Q: What does GGA-PBEsol give for BaCdSnH2 (space group P3m1)?
A: The average volume per atom is 19.8 Å3/atom.

Task: estimate the GGA-PBEsol result for rock-salt zirconium mononitride (space group Fm3̄m).
Answer: density 7.399 g/cm3, mean nearest-neighbor separation 2.277 Å, lattice constant a 4.554 Å and mean distance d_avg of the 6 nearest atoms from the N site 2.277 Å
Experimentally, it has a density of 7.3 g/cm³ (B1, X-ray) and a = 4.578 Å.

Q: What does MACE-MPA-0 (machine-learned potential) give for Nb₃Ta₃C₂S₄ (space group P3̄m1)?
A: The ΔEf is -0.55 eV atom⁻¹.

Q: What does PBE+U give for TiCoRbF₇ (space group Cmcm)?
A: The lattice constant a is 6.359 Å, the lattice parameter b is 10.78 Å and the unit-cell edge length c is 8.112 Å.

Task: estimate the GGA-PBE result for PbSnBa₂O₆ (space group P4/mmm).
Answer: density 7.459 g/cm3, mean nearest-neighbor separation 2.278 Å, lattice constant a 4.262 Å, unit-cell edge length c 8.537 Å and mean distance d_avg of the 6 nearest atoms from the Sn site 2.106 Å

Task: estimate the GGA-PBE result for SnTiSr₂O₆ (space group I4/m) (+2% uniaxial strain along [110]).
Answer: unit-cell edge length c 8.070 Å, density 5.542 g/cm3, mean nearest-neighbor separation 2.120 Å, minimum first-shell distance around Sr 2.635 Å, distance from Sr to its farthest first-shell neighbor 3.113 Å and average lateral strain -0.454 %

Task: estimate the GGA-PBEsol result for AlGaSb₂ (space group Pm) (+1.6% uniaxial strain along [010], other dimensions held).
Answer: mean nearest-neighbor separation 2.661 Å, minimum first-shell distance around Ga 2.651 Å and distance from Ga to its farthest first-shell neighbor 2.679 Å

Task: estimate the rev-vdW-DF2 result for hafnium disulphide (space group P3̄m1) (on the lattice of HfSe2).
Answer: directionally averaged hole effective mass (harmonic mean) 0.932 mₑ

Q: What does PBE+D3(BJ) give for zinc-blende boron monophosphide (space group F4̄3m)?
A: The average volume per atom is 11.5 Å3/atom.
Experiment gives it a volume of 11.68 Å³/atom (diffraction).

Q: What does LDA give for cuprite dicopper oxide?
A: The average volume per atom is 12.2 Å3/atom.
In the lab, Cu2O (Pn-3m) shows a volume of 12.96 Å³/atom (diffraction).

Task: estimate the GGA-PBEsol result for beta-tin Si (space group I41/amd).
Answer: mean density of states in a window of roughly ±0.2 eV centred on EF 0.353 states/eV per atom and ⟨vF⟩ 12.63 10⁵ m/s

Task: estimate the SevenNet-0 (machine-learned potential) result for zinc-blende gallium(III) antimonide (space group F4̄3m) (remark: without LO-TO splitting).
Answer: ω_max(Γ) 182 cm-1
When GaSb (F-43m) is measured, the highest zone-centre phonon is 225.6 cm⁻¹ (zinc blende, Raman scattering).

Task: estimate the PET-MAD-S 1.6 (machine-learned potential) result for AuHf₂ (space group I4/mmm) (+1.5% biaxial strain in the (001) plane).
Answer: lowest zone-centre optic mode frequency (negative when imaginary) 84.32 cm-1

Task: estimate the GGA-PBEsol result for BaMnO3 (space group R3m) (+3% biaxial strain in the (0001) plane).
Answer: maximum spin magnetic moment on a single atom 2.552 Bohr magnetons, E_strained − E_unstrained 17.04 meV/atom and avg. in-plane stress (+ = tension) 7.215 GPa
Experimentally, unstrained BaMnO3 (hexagonal, P63/mmc) has an ordered moment of 3 μB (for Mn, 1.8 K).

Task: estimate the GGA-PBEsol result for InNbO4 (space group P-4m2) (at 6 GPa).
Answer: ΔV/V0 -3.152 %

Task: estimate the PET-OMAD-S (machine-learned potential) result for HgCd₄Se₂Te₃ (space group Imm2) (remark: without LO-TO splitting).
Answer: ω_max(Γ) 174 cm-1

Q: What does r²SCAN give for Fe6PdNi (space group P4/mmm) (-3% biaxial strain in the (001) plane)?
A: The mean density of states in a window of roughly ±0.2 eV centred on EF is 0.746 states/eV per atom, the near-EF spin polarization is -64.98 % and the maximum spin magnetic moment on a single atom is 2.937 Bohr magnetons.

Q: What does revTPSS give for rock-salt titanium mononitride?
A: The mean density of states in a window of roughly ±0.2 eV centred on EF is 0.409 states/eV per atom and the ⟨vF⟩ is 7.236 10⁵ m/s.

Q: What does rev-vdW-DF2 give for Ga₂TeSe (space group R3m) (remark: without LO-TO splitting)?
A: The ω_max(Γ) is 281 cm-1.

Task: estimate the HSE06@PBE result for Nb₂PbLi₂O₇ (space group I4/mmm).
Answer: calculated energy band gap 3.28 eV

Q: What does GGA-PBE give for Ge₃Sc₂Se₃Te₃ (space group C2/m)?
A: The ΔEf is -0.64 eV atom⁻¹.

Q: What does SevenNet-0 (machine-learned potential) give for WHfLi₂O₆ (space group R3)?
A: The average volume per atom is 11.1 Å3/atom.

Q: What does PBE+D3(BJ) give for beryllium dichloride (space group P3̄m1)?
A: The calculated energy band gap is 5.81 eV.

Task: estimate the PBE+D3(BJ) result for W4S7Se (space group P3m1) (+3.6% shear strain between [1-100] and [0001]).
Answer: mean nearest-neighbor separation 2.417 Å, minimum first-shell distance around S 2.401 Å and distance from S to its farthest first-shell neighbor 2.413 Å